Computed values

With PBE0, we obtain for chalcopyrite CuFeS2 a maximum phonon frequency at Γ with the non-analytical term correction of 399 cm⁻¹.

With HSE06+D3, we obtain for perovskite RbMnF3 (Pm-3m, #221) a static dielectric constant κ of 8. In experiments on it, the static permittivity is 8 (298 K, approximate, 100 Hz to 10 MHz, bridge method).

With r2SCANh, we obtain for Bi2Hg3S2Cl8 (C2/m) a cell parameter a of 13.076 Å, a b-axis lattice constant of 7.490 Å, a c lattice constant of 9.377 Å and a β angle of 116.86 deg. Measurements on Bi2Hg3S2Cl8 (C2/m) find a = 12.938, b = 7.383, c = 9.261 Å (on the paper's own axes).

With revTPSS, we obtain for ZnCr2O4 (Fd-3m, #227) (remark: without LO-TO splitting) an ω_max(Γ) of 665 cm⁻¹. Experimentally, it has a highest zone-centre phonon of 688 cm⁻¹ (cubic spinel, single crystal, 300 K, Raman scattering).

With rVV10, we obtain for Co2FeGa (Fm-3m, #225) an average volume per atom of 12 Å³ per atom. As measured, it has a volume of 11.80 Å³/atom (diffraction).

With MS2, we obtain for α-MoO3 (Pnma) (remark: without LO-TO splitting) an ω_max(Γ) of 1047 cm⁻¹. Experimentally, it has a highest zone-centre phonon of 996 cm⁻¹ (298 K, b_u Mo-O stretch, infrared).

Calculations on LaCuOS (P4/nmm, #129) with HSEsol yield a formation enthalpy of -2.3 eV atom⁻¹.

With LAK, we obtain for Cs2SO4 (Pnma) a formation enthalpy of -2.1 eV atom⁻¹. Measurements on it find a formation enthalpy of -1443 kJ/mol (298 K).

With CAM-B3LYP, we obtain for K2CuNbS4 (Fddd, #70) (structure relaxed with r2SCAN+rVV10) a calculated VBM–CBM gap of 5.8 eV.

With HSEsol, we obtain for Ta4AlC3 (P63/mmc, #194) a cell parameter a of 3.065 Å and a c lattice constant of 24.444 Å. When it is measured, a = 3.11, c = 24.12 Å (α (413 MAX phase)).

Calculations on CdSiP2 chalcopyrite with B3LYP yield a maximum phonon frequency at Γ with the non-analytical term correction of 490 cm⁻¹.

With B3LYP, we obtain for zabuyelite (Li2CO3) a formation enthalpy of -2.1 eV atom⁻¹. When it is measured, the formation enthalpy is -1200 kJ/mol (thermochemical compilation).

With vdW-DF2, we obtain for TiFe (Pm-3m, #221) a formation enthalpy of -0.4 eV atom⁻¹. As measured, it has a formation enthalpy of -45 kJ/mol (at 298 K, by solution calorimetry).

Calculations on tetragonal Na3PS4 (P-421c) with GGA-PBEsol (remark: without LO-TO splitting) yield an ω_max(Γ) of 551 cm⁻¹. As measured, Na3PS4 (P-421c) has a highest zone-centre phonon of 570 cm⁻¹ (powder, 100 K, Raman).

Calculations on Ti5Si3 (P63/mcm, #193) with r2SCAN+D3 yield a B0 of 154 GPa. Measurements on it find a bulk modulus of 140 GPa (single crystal, Hill average of elastic constants measured by resonance).

With r2SCAN0, we obtain for HfAu2 (I4/mmm, #139) a magnetization M of 0.1 μ_B/atom.

Calculations on InP with DFT-LDA yield a static dielectric constant κ of 14. As measured, it has a static permittivity of 12.4 (cubic).

With HSE06+D3, we obtain for TmZn (Pm-3m) a B0 of 75 GPa. Experiment gives TmZn (Pm-3m) a bulk modulus of 70.7 GPa (300 K).

With MACE-MPA-0 (a learned potential that was trained on PBE), at its own relaxed structure and not DFT's, we obtain for L21 Co2TiSi an average volume per atom of 12 Å³ per atom.

Calculations on alpha-ThSi2-type LaSi2 (I41/amd, #141) with revPBE+D3 yield a formation enthalpy of -0.8 eV atom⁻¹. Experiment gives it a formation enthalpy of -44.4 kcal/mol, or -0.642 eV/atom (298 K).

Calculations on alpha-TiPt with PBE+D3 yield a cell parameter a of 4.574 Å, a b-axis lattice constant of 2.740 Å and a c lattice constant of 4.815 Å. Measurements on it find a = 4.592, b = 2.761, c = 4.838 Å (powder, on the paper's own axes).

Calculations on Nb2SnC MAX phase (P63/mmc, #194) with r2SCAN+rVV10 yield an average volume per atom of 16 Å³ per atom.

Calculations on rock-salt LiBr with DFT-LDA yield an aggregate shear modulus of 21.9 GPa, a polycrystalline elastic modulus E of 53.8 GPa, an isotropic transverse contraction ratio of 0.231, an elastic tensor component C11 of 62.0 GPa, an elastic tensor component C12 of 18.9 GPa and an elastic tensor component C13 of 18.9 GPa. When LiBr (Fm-3m) is measured, the shear modulus is 15.02 GPa (NaCl structure, polycrystal, 298 K, Voigt-Reuss-Hill average of single-crystal constants, from single-crystal elastic constants), the Young's modulus is 37.67 GPa (NaCl structure, polycrystal, 298 K, Voigt-Reuss-Hill average of single-crystal constants, from single-crystal elastic constants), the Poisson's ratio is 0.253 (rock salt, 295 K, Hill average of single-crystal elastic constants, ultrasonic pulse), the C11 is 39.4 GPa (single crystal, 298 K) and the C12 is 18.8 GPa (single crystal, 298 K).

Calculations on RbFeMo2O8 (P-3m1, #164) with vdW-DF2 yield a calculated VBM–CBM gap of 1.1 eV.

With HSEsol, we obtain for α-Rh2O3 a calculated VBM–CBM gap of 2.5 eV. In experiments on Rh2O3 (R-3c), the optical gap is 1.22 eV (corundum, 298 K, indirect, reflectance).

With GGA-PBEsol, we obtain for Sc3CrO6 (R-3) (remark: without LO-TO splitting) an ω_max(Γ) of 679 cm⁻¹.

Calculations on Lu5Ge3 (P63/mcm, #193) with vdW-DF-cx yield an average volume per atom of 22 Å³ per atom.

With DFT-LDA, we obtain for L12 YPd3 (Pm-3m) a magnetization M of 0.0 μ_B/atom.

Calculations on body-centered tetragonal In with GGA-PBEsol yield an elastic tensor component C33 of 52.7 GPa, an elastic tensor component C44 of 6.1 GPa and an elastic tensor component C66 of 6.7 GPa. As measured, it has a C33 of 45.15 GPa (bct, single crystal, 300 K), a C44 of 6.51 GPa (tetragonal, single crystal, 300 K, adiabatic) and a C66 of 12.2 GPa (tetragonal, single crystal, 300 K, adiabatic).

With B3LYP, we obtain for BaTm2CuO5 (Pnma) a cell parameter a of 12.120 Å, a b-axis lattice constant of 5.646 Å and a c lattice constant of 7.170 Å. Experiment gives BaTm2CuO5 (Pnma) a = 12.095, b = 5.6, c = 7.06 Å (diffraction, on the paper's own axes).

With B3LYP, we obtain for BaY2CuO5 (Pnma, #62) a calculated Eg^dir of 3.69 eV.

Calculations on sillenite Bi12GeO20 (at the r²SCAN equilibrium geometry) with HISS yield a calculated Eg^dir of 4.52 eV.